First-principles data

trigonal Te (P3121), at 4 GPa / PBE+D3(BJ) / average volume per atom 29 Å³ per atom [measured: Te (P3121) at ambient pressure: volume 33.94 Å³/atom (diffraction)]
Hf2N2S (P-3m1) / PBE / average volume per atom 14 Å³ per atom
LuB6 (Pm-3m) / LDA / average volume per atom 9 Å³ per atom
NaLi3Cr2O6 (P2/c) / PBE+U / average volume per atom 9 Å³ per atom
BaSrTiSnO6 (Pmmm), -1.2% biaxial strain in the (100) plane / rigid-ion Morse (force field) / average volume per atom 13 Å³ per atom
willemite-II Si3N4 (I-43d) / vdW-DF-cx / average volume per atom 10 Å³ per atom [measured: Si3N4 (P63/m): volume 10.39 Å³/atom (200 K, diffraction)]
CdHg2ZnTe4 (Pmm2) / PBE / average volume per atom 35 Å³ per atom
Mn3PtNi2Sb3 (P3m1) / PET-OMat-S (machine-learned potential) / average volume per atom 18 Å³ per atom
SnSi7 (P-43m) / GFN1-xTB (tight binding) / average volume per atom 23 Å³ per atom
ScGa2AlO6 (Cm), -0.75% biaxial strain in the (100) plane / PBE / average volume per atom 11 Å³ per atom
AlB3N2P2 (P3m1), biaxial ε∥ = -1.2%, (0001) plane / PBE+D3(BJ) / average volume per atom 10 Å³ per atom
GeBi2Sb2Te7 (P-3m1), biaxial ε∥ = +3%, (0001) plane / rev-vdW-DF2 / average volume per atom 34 Å³ per atom
L10 NiCu / revPBE / average volume per atom 12 Å³ per atom
YCuCoP2 (I-4m2) / PBE / average volume per atom 14 Å³ per atom
Mg2SnGeO6 (R3), biaxial ε∥ = +2%, (11-20) plane / rigid-ion Morse (force field) / average volume per atom 11 Å³ per atom
WC-type tantalum mononitride, at 12 GPa / PBEsol / average volume per atom 10 Å³ per atom [measured: TaN (P-6m2) at ambient pressure: volume 10.78 Å³/atom (diffraction)]